r2SCAN meta-GGA run on ε-iron monosilicide finished: K0 = 197 GPa [lab value: bulk modulus = 172 GPa (B20, powder, X-ray diffraction in multianvil apparatus)]
r2SCAN+U+rVV10 run on TlCa7W8O32 (P-4, No. 81) finished: K0 = 87 GPa
r2SCAN+rVV10 run on CuCdAlTe3 (Cm, No. 8) finished: K0 = 52 GPa
r2SCAN meta-GGA run on Co14Ni (P42/mnm, No. 136) finished: K0 = 215 GPa
r2SCAN+rVV10 run on Sr2YSe3 (I4/mmm, No. 139) finished: K0 = 58 GPa
r2SCAN+rVV10 run on Cs2Be7FeHf8Te8 (P1) finished: K0 = 43 GPa
r2SCAN+rVV10 run on KLaSe2 (R-3m, No. 166) finished: K0 = 37 GPa
r2SCAN meta-GGA run on LiAgZn14 (Amm2, No. 38) finished: K0 = 87 GPa
r2SCAN meta-GGA run on V7Te (Im-3m) finished: K0 = 190 GPa
r2SCAN meta-GGA run on CuReN2 (P-6m2, No. 187) finished: K0 = 273 GPa
r2SCAN meta-GGA run on Zn2GaPN4 (I-4) finished: K0 = 200 GPa
r2SCAN+rVV10 run on AuSn3Se2 (I4/mmm, No. 139) finished: K0 = 64 GPa
DFT-LDA run on AlTaO4 (aluminum tantalate) (I41md, No. 109) finished: K0 = 243 GPa
r2SCAN meta-GGA run on Zr3V2MnGe3 (Pmmn, No. 59) finished: K0 = 130 GPa
r2SCAN meta-GGA run on In2TiO2 (C2/m, No. 12) finished: K0 = 42 GPa
r2SCAN meta-GGA run on CuZn14Ga3Al6TaV7N32 (P1, No. 1) finished: K0 = 180 GPa